AlAs2In5Sb4 (P1), neutral As_{Sb} center (site 4 of 4), 36-atom supercell
functional: optB86b-vdW
calculated electronic gap between occupied and empty levels: 0.000 eV

AsAuO4(100) surface (I-4), film thickness 6.0 Å
functional: DFT (PBEsol)
electron affinity (EA): 6.0 eV

Ir2MgRhY3Zn2 (Amm2)
functional: DFT (PBEsol)
remark: without LO-TO splitting
highest Γ-point phonon frequency: 282 1/cm

2Ha-tantalum diselenide, Sn_{Se} center, 1-in-16 replacement
functional: SevenNet-l3i5 (machine-learned potential)
remark: doubtful: it includes the strain energy of another functional's geometry
energy of substitution: 2.1 eV

AgAsBi2Si2 (Cc)
functional: r2SCAN meta-GGA
density ρ: 6.487 g/cm3
average nearest-neighbor distance: 2.532 Å
lattice parameter along the a axis: 7.329 Å
b: 13.13 Å
c-axis lattice parameter: 7.364 Å
conventional unit cell angle β: 108.4 °

In2Ga2As3Sb (Pmm2), Hg substituting for Ga (next to 4 As), 1 in 8
functional: DFT-LDA
energy of substitution: 0.9 eV

Cd2Pb2Se5Sn (C2/m), neutral Sn_{Se} center (next to 6 Pb), 30-atom supercell
functional: r²SCAN+rVV10
remark: doubtful: the moment doesn't fit the electron count, so bands are partly filled on this k-mesh
calculated widest band gap in the vicinity of the Fermi level: 0.221 eV
calculated electronic gap between occupied and empty levels: 0.000 eV

Te2Y (P4/nmm), neutral N_{i} center, 24-atom simulation cell, Y-rich chemical potentials
functional: PET-OMAD-S (machine-learned potential)
formation enthalpy: 3.1 eV

strontium metaniobate (SrNb2O6) (Pbam)
functional: TM
calculated band gap E_g: 2.8 eV
experiment: SrNb2O6 (P21/c): band gap 4.18 eV (powder, UV-vis diffuse reflectance absorption edge)

Co5FeGa6 (Immm)
functional: MACE-MPA-0 (machine-learned potential)
G_VRH: 77.59 GPa
Young's modulus E in the Hill approximation: 202.1 GPa
ν_VRH: 0.302
speed of sound (longitudinal, polycrystalline): 5.555 km/s
S-wave velocity of the polycrystalline material: 2.957 km/s
elastic Debye temperature θ_D: 429.8 K

AuNb2Ta3 (P4/mmm)
functional: DFT (PBEsol)
mean atomic volume: 17 A^3/atom

HfMoN6Zr4 (Pm), neutral V_{N} center (next to 1 Hf and 5 Zr), supercell size: 24 atoms, reference: pure elements
functional: r²SCAN+SOC
remark: doubtful: it includes the strain energy of another functional's geometry
formation enthalpy: 3.6 eV

CoNi5(101) surface (P4/mmm), film thickness 11.9 Å
functional: DFT (PBEsol)
electronic DOS in a window of about ±0.2 eV centered on the Fermi energy: 1.417 states/eV per atom
spin polarization around the Fermi energy: -77.53 %
maximum atom-resolved spin moment: 1.859 μB

SnTi3 (Pm-3m), Cd_{Sn} center, 1-in-8 replacement
functional: r²SCAN+D3(BJ)-ATM
energy of substitution: 1.3 eV

Ge3Pb5Sc4 (Cm)
functional: PET-MAD-S 1.6 (machine-learned potential)
formation energy from the elements: -0.3 eV/atom

AgClHgS (Pmma)
functional: PBEsol+D3(BJ)
remark: doubtful
m_h* (harmonic average over directions): 1.731 m0